IrRuNi₆Si₈ in Pm, No. 6 was studied in MACE-MPA-0 (machine-learned potential), where its lowest q = 0 optical phonon frequency ν_opt (minus sign if imaginary) equals 83.30 cm⁻¹.

Within PBE, BaFCl in P4/nmm, No. 129 is found to have a formation energy of -3.28 eV atom⁻¹.

Experiment gives CeNiSn (Pnma) a = 7.54, b = 4.602, c = 7.614 Å (on the paper's own axes). Within PBEsol, CeNiSn in Pnma, No. 62 (initial structure: Pnma) is found to have a ρ of 8.646 g/cm3, a mean NN distance of 2.668 Å, a unit-cell parameter a of 7.345 Å, a length of lattice vector b of 4.531 Å, a unit-cell parameter c of 7.330 Å and a closest interatomic contact involving tin of 2.582 Å.

AgAlSSe in Cc, No. 9 (ε_biax = +1.5% in the (010) plane) was studied in MACE-MPA-0 (machine-learned potential), where its volume per atom equals 24.0 Å³ per atom.

SnSb₂Se₂Te₂ in R3̄m, No. 166 (under biaxial strain of +1.6% in the (0001) plane, other dimensions fixed) was studied in PET-OMat-S (machine-learned potential), where its strain energy equals 4.101 meV atom⁻¹ and its mean in-plane stress σ∥ (positive = tensile) equals 1.328 GPa.

Measurements on NaSb (P21/c) find a formation enthalpy of -66.2 kJ/mol (at 298 K). Within PET-OMat-S (machine-learned potential), NaSb in P21/c is found to have a formation energy of -0.32 eV atom⁻¹.

Within MACE-MPA-0 (machine-learned potential), KLaHf2O6 in P4/mmm is found to have a bulk modulus B0 of 172 GPa.

Within optB88-vdW, AuCdSn₂ in P6̄m2, No. 187 (ε_[112̄0] = -2.4%, uniaxial) is found to have a mean density of states in a window of roughly ±0.2 eV centred on EF of 0.473 states/eV per atom.